Task: estimate the r²SCAN result for LaZn2Sb2 (space group No. 164) (no spin).
Answer: formation energy -0.59 eV per atom

Q: What does r²SCAN give for NaIrGe4 (space group No. 140)?
A: The formation energy is -0.13 eV per atom.

Task: estimate the PBE+U result for double perovskite Sr2CrOsO6 (space group No. 148).
Answer: formation energy -2.41 eV per atom

Task: estimate the r²SCAN result for ScNi3B2 (space group No. 191).
Answer: formation energy -0.51 eV per atom

Q: What does r2SCAN+U+rVV10 give for Cs4Bi2MnCl12 (space group No. 166)?
A: The formation energy is -1.79 eV per atom.

Q: What does r2SCAN+D4 give for Nb4I9Cl3 (space group No. 1)?
A: The formation energy is -0.86 eV per atom.

Task: estimate the r²SCAN result for TaCo2B (space group P21/c).
Answer: formation energy -0.43 eV per atom

Task: estimate the PBE result for LuMoCS (space group No. 59).
Answer: formation energy -0.82 eV per atom

Task: estimate the r²SCAN result for Ca2Pd9Zn8 (space group No. 166).
Answer: formation energy -0.55 eV per atom

Q: What does r2SCAN+D4 give for zircon (ZrSiO4)?
A: The formation energy is -3.47 eV per atom.
As measured, it has a formation enthalpy of -2033.4 kJ/mol (zircon).

Task: estimate the r2SCAN+D4 result for Ge2HS4Cl (space group P1).
Answer: formation energy -0.45 eV per atom

Q: What does PBE give for aluminium oxybromide (space group No. 59)?
A: The formation energy is -2.10 eV per atom.

Task: estimate the r²SCAN result for K2ThF6 (space group P-62m).
Answer: formation energy -3.89 eV per atom

Task: estimate the r²SCAN result for Nb2HgC (space group No. 194) (no spin).
Answer: formation energy -0.43 eV per atom

Q: What does r²SCAN give for V2WRuP4 (space group P21)?
A: The formation energy is -0.69 eV per atom.

Task: estimate the r2SCAN+rVV10 result for RbCu3As3 (space group No. 223).
Answer: formation energy -0.08 eV per atom

Q: What does r2SCAN+U+rVV10 give for Cs2NbVBr6 (space group P-3m1)?
A: The formation energy is -1.49 eV per atom.

Q: What does r²SCAN give for GeSi4O10 (space group P4/mcc)?
A: The formation energy is -2.74 eV per atom.

Task: estimate the r²SCAN result for Cr (space group Im-3m).
Answer: formation energy 0.00 eV per atom

Q: What does r²SCAN give for Rb2TaNbO6 (space group No. 99)?
A: The formation energy is -2.77 eV per atom.

Q: What does r2SCAN+rVV10 give for Tl3Hg2Sc2F11 (space group Cmmm) (no spin)?
A: The formation energy is -2.82 eV per atom.

Q: What does r²SCAN give for lithium beryllium silicate (space group No. 31)?
A: The formation energy is -2.79 eV per atom.

Task: estimate the r2SCAN+U result for MnO (space group I-4m2).
Answer: formation energy -1.97 eV per atom
Experiment gives MnO (Fm-3m) a formation enthalpy of -385.2 kJ/mol (powder, tabulated thermochemical value).

Q: What does PBE give for HfAuGa (space group No. 216)?
A: The formation energy is -0.48 eV per atom.